Task: estimate the DFT (r2SCAN) result for InZrSe2 (P-3m1).
Answer: formation enthalpy -1.13 eV atom⁻¹

Q: What does r2SCAN+rVV10 give for Na2AlBS4 (C2/c)?
A: The formation enthalpy is -1.13 eV atom⁻¹.

Task: estimate the DFT (r2SCAN) result for the lithium calcium carbide Li2Ca3C4 (I4/mmm).
Answer: formation enthalpy -0.07 eV atom⁻¹

Q: What does r2SCAN+rVV10 give for YRu2Si2 (I4/mmm)?
A: The formation enthalpy is -0.97 eV atom⁻¹.

Task: estimate the DFT (r2SCAN) result for Rb2NaAs (P63/mmc).
Answer: formation enthalpy -0.47 eV atom⁻¹

Task: estimate the r2SCAN+rVV10 result for Hg2BOF3 (P21/m).
Answer: formation enthalpy -2.02 eV atom⁻¹

Task: estimate the DFT (r2SCAN) result for the palladium copper hydride PdCuH (P4/mmm).
Answer: formation enthalpy -0.06 eV atom⁻¹

Q: What does r2SCAN+rVV10 give for the Tl-Bi compound TlBi (P4/mmm)?
A: The formation enthalpy is 0.01 eV atom⁻¹.

Task: estimate the DFT (r2SCAN) result for Mg2PI (R-3m).
Answer: formation enthalpy -0.90 eV atom⁻¹

Task: estimate the r2SCAN+rVV10 result for Ag2ZnSnS4 (I-42m).
Answer: formation enthalpy -0.47 eV atom⁻¹

Q: What does DFT (r2SCAN) give for the Cu-Al compound Cu3Al (I4/mmm)?
A: The formation enthalpy is -0.20 eV atom⁻¹.
In the lab, Cu3Al (phase not stated) shows a formation enthalpy of -16.8 kcal/mol (298 K).

Q: What does r2SCAN+U give for the copper chromium oxide CuCrO2 (P63/mmc)?
A: The formation enthalpy is -1.75 eV atom⁻¹.
Measurements on CuCrO2 (delafossite 3R, R-3m) find a formation enthalpy of -670.8 kJ/mol (powder, 298 K, third-law analysis of literature emf data with measured heat capacity).

Task: estimate the DFT (PBEsol) result for the Sc-Tc-Al compound Sc2TcAl (P4/mmm).
Answer: formation enthalpy -0.36 eV atom⁻¹

Q: What does r2SCAN+rVV10 give for SrSn2Cl6 (P212121)?
A: The formation enthalpy is -1.78 eV atom⁻¹.

Q: What does HSE06+D3 give for InSeI (Pnma)?
A: The formation enthalpy is -0.61 eV atom⁻¹.

Task: estimate the DFT (r2SCAN) result for the Au-Be-Sn compound Au2BeSn (P4/mmm).
Answer: formation enthalpy 0.03 eV atom⁻¹

Task: estimate the DFT (r2SCAN) result for the barium lanthanum vanadium oxide Ba2LaVO6 (Cmc21).
Answer: formation enthalpy -3.21 eV atom⁻¹

Q: What does DFT (r2SCAN) give for the Cs-Au compound CsAu3 (P6/mmm)?
A: The formation enthalpy is -0.25 eV atom⁻¹.

Q: What does DFT (r2SCAN) give for the Y-Zr-In compound Y3Zr2In3 (P63/mcm)?
A: The formation enthalpy is -0.45 eV atom⁻¹.

Q: What does r2SCAN+rVV10 give for CsI3Cl2 (Amm2)?
A: The formation enthalpy is -0.89 eV atom⁻¹.

Q: What does r2SCAN+rVV10 give for LuIn4P5S20 (C2)?
A: The formation enthalpy is -0.59 eV atom⁻¹.

Task: estimate the DFT (r2SCAN) result for the zirconium iridium nitride Zr5Ir3N (P63/mcm).
Answer: formation enthalpy -1.11 eV atom⁻¹

Task: estimate the DFT (r2SCAN) result for KNbB2O6 (Cc).
Answer: formation enthalpy -2.69 eV atom⁻¹

Task: estimate the r2SCAN+rVV10 result for Li2Ca3Ge2Te6 (R-3m).
Answer: formation enthalpy -1.11 eV atom⁻¹

Task: estimate the r2SCAN+rVV10 result for the potassium thallium telluride KTlTe3 (Imm2).
Answer: formation enthalpy -0.53 eV atom⁻¹

Q: What does DFT (r2SCAN) give for the barium palladium arsenide BaPdAs (P63/mmc)?
A: The formation enthalpy is -1.07 eV atom⁻¹.

Q: What does DFT (LDA) give for the Y-Zn-Ga compound YZnGa (P-6m2)?
A: The formation enthalpy is -0.65 eV atom⁻¹.

Task: estimate the DFT (r2SCAN) result for the barium aluminum oxide BaAl2O4 (R3).
Answer: formation enthalpy -3.26 eV atom⁻¹
In the lab, BaAl2O4 (P63) shows a formation enthalpy of -2326 kJ/mol.

Task: estimate the DFT (r2SCAN) result for the strontium calcium oxide SrCaO2 (P63/mmc).
Answer: formation enthalpy -3.05 eV atom⁻¹

Task: estimate the DFT (r2SCAN) result for CaGa2Br5Cl (P212121).
Answer: formation enthalpy -1.41 eV atom⁻¹

Task: estimate the r2SCAN+rVV10 result for KGeBr3 (R3c).
Answer: formation enthalpy -1.14 eV atom⁻¹

Task: estimate the r2SCAN+rVV10 result for MnBr3 (P31).
Answer: formation enthalpy -0.89 eV atom⁻¹